Computed values

| formula | symmetry | case | theory | remark | result | experimental value |
|---|---|---|---|---|---|---|
| tetragonal ordered Hf0.5Zr0.25Ti0.25O2 | I-4, #82 | biaxially strained by +2.4% in the (100) plane | GGA-PBEsol | - | mean atomic volume 11.1 Å³/atom | - |
| Au2AlPbO4 | P-6m2 | +2% biaxial strain in the (0001) plane | GGA-PBE | - | strain perpendicular to the (0001) plane -1.118 % | - |
| Nb2P5 | Pnma | - | SevenNet-0 (machine-learned potential) | - | mean atomic volume 16.1 Å³/atom | - |
| La2Ru6InSi3 | Pmm2 | +3% uniaxial strain along [001] | GGA-PBEsol | - | unit cell dimension a 3.670 Å; unit-cell edge length b 5.545 Å; unit-cell parameter c 10.33 Å; density 8.561 g/cm³; average nearest-neighbour interatomic distance 2.560 Å; shortest bond length from La to its first coordination sphere 3.151 Å | - |
| CsCl-type AlIr | - | - | LAK | doubtful | DOS within ~0.2 eV of EF 0.200 states/eV per atom; average electron speed at the Fermi level 3.621 10⁵ m/s | - |
| cubic barium zirconate | Pm-3m, #221 | uniaxial strain ε = +2% along [111] | HSE06@PBE | - | computed Eg 4.93 eV | unstrained BaZrO3 (cubic perovskite, Pm-3m): band gap 5.3 eV |
| CuPt-ordered Ga2PAs | R3m | - | GGA-PBE | - | Debye characteristic temperature from elastic data 365.7 K | - |
| hexagonal KNi2In9 | P6/mmm, #191 | - | GGA-PBE | - | net magnetic moment μ 0.00 μB/atom | - |
| tetragonal IrRh2Sn | I4/mmm, #139 | uniaxial strain ε = +3.6% along [001] | MACE-MPA-0 (machine-learned potential) | - | E_strain 11.45 meV per atom; applied uniaxial stress (σ > 0 for tension) 6.801 GPa | - |
| orthorhombic AgCuV2O6 | Cmcm, #63 | - | PBE+U | - | net magnetic moment μ 0.00 μB/atom | - |
| Ga3ScO6 | R-3 | R-3 order with 29% unlike pairs | GGA-PBE | - | ΔEf -2.20 eV/atom | - |
| Si2CO6 | C2 | - | PBE+D3 | doubtful: it includes the strain energy of another functional's geometry | ΔEf -2.16 eV/atom | - |
| monoclinic ordered Si0.5Sn0.5 | Cm, #8 | - | r2SCAN meta-GGA | - | DOS within ~0.2 eV of EF 0.030 states/eV per atom | - |
| monoclinic Ge7Se6Te | C2/m, #12 | pressure: 3 GPa | r2SCAN meta-GGA | - | mean atomic volume 21.8 Å³/atom | - |
| In2MnFeO6 | P-6m2 | +3.38% shear strain between [0001] and [1-100] | DFT-LDA | - | largest single-site spin moment (m_max) 4.071 Bohr magnetons | - |
| rhombohedral LiOsO3 (lithium osmate) | R-3c, #167 | +3% biaxial strain in (0001), no Poisson relaxation | DFT-LDA | - | DOS within ~0.2 eV of EF 0.575 states/eV per atom | - |
| trigonal NbSTe | P-3m1, #164 | - | SevenNet-0 (machine-learned potential) | doubtful: it includes the strain energy of another functional's geometry | ΔEf -0.72 eV/atom | - |
| orthorhombic MgSn3O4 | Pmm2, #25 | - | PBE+D3(BJ) | - | direction-averaged hole mass mh (harmonic mean) 0.700 m_0 | - |
| hexagonal ZnSe (zinc selenide) | P63mc, #186 | lattice fixed to that of ZnS | r2SCAN meta-GGA | - | electron effective mass 0.15 m_0 | unstrained ZnSe (F-43m): electron mass 0.13 m_e |
| trigonal LiScS2 | P3m1, #156 | biaxially strained by +0.5% in the (0001) plane | PBE+D3(BJ) | - | unit cell dimension a 3.947 Å; unit-cell parameter c 18.18 Å; density 2.357 g/cm³; average nearest-neighbour interatomic distance 2.395 Å; shortest bond length from S to its first coordination sphere 2.307 Å; maximum first-shell S–neighbour separation r_max 2.787 Å | - |
| tetrataenite (NiFe) | - | +1% biaxial strain in (001), no Poisson relaxation | PW91 | - | computed Eg 0.00 eV | - |
| t-tellurium | - | biaxially strained by +1.5% in the (0001) plane | DFT-LDA | without LO-TO splitting | highest phonon wavenumber at q = 0 (without LO–TO splitting) 126 1/cm | unstrained Te (P3221): highest zone-centre phonon 141 cm⁻¹ (Raman at room temperature) |
| BeMg3O4 | P3m1 | - | MACE-MPA-0+D3(BJ) (machine-learned potential) | - | ΔEf -2.73 eV/atom | - |
| orthorhombic Ga5AlAs6 | C222, #21 | biaxially strained by -2% in the (001) plane | GGA-PBE | - | direction-averaged hole mass mh (harmonic mean) 0.080 m_0; E_strain 6.700 meV per atom; average of the two in-plane principal stresses (tension taken as positive) -2.272 GPa | - |